{"formula": "PaFrS3", "sg": "#221", "xc": "r²SCAN+rVV10", "V/N [Å3/atom]": 30}
{"formula": "La6Sb2Se3S", "sg": "#12", "xc": "r²SCAN+rVV10", "V/N [Å3/atom]": 30}
{"formula": "PaTm3Cs3S8", "sg": "#166", "xc": "r²SCAN+rVV10", "V/N [Å3/atom]": 30}
{"formula": "Ir2MnCr", "sg": "#25", "xc": "r2SCAN", "V/N [Å3/atom]": 14}
{"formula": "ammineite (CuN2H6Cl2)", "xc": "r²SCAN+U+rVV10", "V/N [Å3/atom]": 10, "measured": "volume = 10.67 Å³/atom (diffraction)"}
{"formula": "AgFe4Ti5", "sg": "#123", "xc": "r2SCAN", "V/N [Å3/atom]": 14}
{"formula": "SnNi15Hf4", "sg": "#123", "xc": "r2SCAN", "V/N [Å3/atom]": 13}
{"formula": "SnInY4N", "sg": "#63", "xc": "r2SCAN", "V/N [Å3/atom]": 25}
{"formula": "IrBa4Se", "sg": "#12", "xc": "r²SCAN+rVV10", "V/N [Å3/atom]": 47}
{"formula": "Cd2MnNbO6", "sg": "C2/m", "xc": "r²SCAN+U", "V/N [Å3/atom]": 12}
{"formula": "U2MgTl2Se6", "sg": "#12", "xc": "r²SCAN+rVV10", "V/N [Å3/atom]": 30}
{"formula": "Cd2MgLa", "sg": "#225", "xc": "r2SCAN", "V/N [Å3/atom]": 26}
{"formula": "Sr2YAsO6", "sg": "R-3", "xc": "r2SCAN", "V/N [Å3/atom]": 13}
{"formula": "CrCu3Tl2F12", "sg": "#12", "xc": "r²SCAN+U", "V/N [Å3/atom]": 15}
{"formula": "PdIr15Fe4", "sg": "#123", "xc": "r2SCAN", "V/N [Å3/atom]": 14}
{"formula": "C28H18N6", "sg": "P-1", "xc": "r²SCAN+rVV10", "V/N [Å3/atom]": 9, "measured": "volume = 10.11 Å³/atom (273 K, diffraction)"}
{"formula": "Fe4Si", "sg": "#87", "xc": "r2SCAN", "V/N [Å3/atom]": 12}
{"formula": "PrInO3 (praseodymium indate)", "sg": "#62", "xc": "r2SCAN", "V/N [Å3/atom]": 14}
{"formula": "PtRh6Ru2", "sg": "#12", "xc": "r2SCAN", "V/N [Å3/atom]": 14}
{"formula": "ZnNi3Th2Si4", "sg": "#115", "xc": "r2SCAN", "V/N [Å3/atom]": 16}
{"formula": "NiWO9P2", "sg": "#62", "xc": "r²SCAN+U", "V/N [Å3/atom]": 13}
{"formula": "Ni7Ca2", "sg": "#166", "xc": "r2SCAN", "V/N [Å3/atom]": 14}
{"formula": "IrRhTi2", "sg": "#123", "xc": "r2SCAN", "V/N [Å3/atom]": 15}
{"formula": "GaNiTm", "sg": "#62", "xc": "r2SCAN", "V/N [Å3/atom]": 17}